DFT results

Q: What does G0W0 from r2SCAN give for margarosanite (Ca2PbSi3O9)?
A: The calculated G₀W₀ gap is 7.08 eV.

Q: What does G0W0 from r2SCAN give for perite PbBiO2Cl?
A: The calculated G₀W₀ gap is 3.49 eV.
Experiment gives it an optical gap of 2.45 eV (at an unstated temperature, by diffuse reflectance, on a powder).

Q: What does G0W0 from r2SCAN give for GaAl2As3 (gallium aluminum arsenide) (Cc)?
A: The calculated G₀W₀ gap is 2.38 eV.

Q: What does G0W0 from r2SCAN give for eulytine-type Bi4Ge3O12?
A: The calculated G₀W₀ gap is 5.63 eV.
Experimentally, it has a band gap of 4.1 eV (eulytite, 298 K, approximate).

Task: estimate the G0W0 from r2SCAN result for dolomite-type MgCd(CO3)2 (R-3).
Answer: calculated G₀W₀ gap 7.03 eV

Q: What does G0W0 from r2SCAN give for Cd4TeSeS2 (I-4)?
A: The calculated G₀W₀ gap is 1.88 eV.

Task: estimate the G0W0 from r2SCAN result for Sr6CdHf(BO3)6 (R-3).
Answer: calculated G₀W₀ gap 7.02 eV

Q: What does G0W0 from r2SCAN give for petedunnite (CaZnSi2O6) (C2/c)?
A: The calculated G₀W₀ gap is 7.35 eV.

Q: What does G0W0 from r2SCAN give for ordered Hg0.75Cd0.25S (I-42m)?
A: The calculated G₀W₀ gap is 0.63 eV.

Task: estimate the G0W0 from r2SCAN result for Be2PbSiP4 (I-4).
Answer: calculated G₀W₀ gap 0.80 eV

Q: What does G0W0 from r2SCAN give for Sr3Ge2B6O16 (P-1)?
A: The calculated G₀W₀ gap is 8.08 eV.

Task: estimate the G0W0 from r2SCAN result for ordered Sb2Te1.5S1.5 (Cm).
Answer: calculated G₀W₀ gap 0.29 eV

Task: estimate the G0W0 from r2SCAN result for Pb3(AsO4)2 (P21/c).
Answer: calculated G₀W₀ gap 5.39 eV

Q: What does G0W0 from r2SCAN give for ZrSnO4 (P2/c)?
A: The calculated G₀W₀ gap is 5.73 eV.

Task: estimate the G0W0 from r2SCAN result for Ge3TeSe2 (P3m1).
Answer: calculated G₀W₀ gap 0.76 eV

Q: What does G0W0 from r2SCAN give for Ba3V2O8 (barium vanadium oxide) (R-3m)?
A: The calculated G₀W₀ gap is 6.16 eV.
As measured, Ba3V2O8 (R-3m) has an optical gap of 3.57 eV (powder, diffuse reflectance edge).